Computed values

ordered Mg$_{0.4}$Hg$_{0.2}$Zn$_{0.4}$Te in Imm2, #44, (100) surface plane, 4.4 Å slab
functional: HISS
calculated band gap E$_g$: 3.3 eV

In1 Mg3 Zn2 in P4/mmm, #123, (110) surface plane, 4.6 Å slab
functional: HISS
calculated band gap E$_g$: 0.0 eV

Ge1 Ni1 V1 in P2$_1$/m, #11, (010) surface plane, 8.1 Å slab
functional: HSE06
calculated band gap E$_g$: 0.0 eV

Ga1 Ni1 Pt1 Rh1 in F$\bar{4}$3m, #216, (110) surface plane, 6.3 Å slab
functional: HSE06
calculated band gap E$_g$: 0.0 eV

SrTiO3 in R-3, (11-20) surface, 8.0 Å film
functional: r²SCAN+D3(BJ)-ATM+SOC
calculated band gap E$_g$: 4.0 eV
lab value: SrTiO3 (Pm-3m): band gap = 3.26 eV (an indirect gap, at a low temperature, by optical absorption, on a single crystal)

Mo1 Ta2 in P4/nmm, #129, (100) surface plane, 8.0 Å slab
functional: PBEsol
calculated band gap E$_g$: 0.0 eV

Nb2RhS6 in C2/m
functional: HSE06+D3(BJ)
calculated band gap E$_g$: 0.0 eV

Bi2 O7 Ti2 in C2/m, #12, (110) surface plane, 16.7 Å slab
functional: r2SCAN
calculated band gap E$_g$: 3.0 eV
lab value: bulk Bi2 O7 Ti2 (Fd-3m): band gap = 3.0 eV